DFT results

We ran SevenNet-0 (machine-learned potential) on Li2Zn2NP (R3m, no. 160) (remark: without LO-TO splitting) and found that its top optical phonon is 471 cm⁻¹. When SiO2 (Pccn) (+0.8% biaxial strain in the (100) plane) is calculated with RPBE, the computed smallest direct gap is 5.798 eV. Measurements on unstrained SiO2 (P42/mnm) find an optical gap of 8.75 eV (single crystal, 290 K, optical absorption threshold).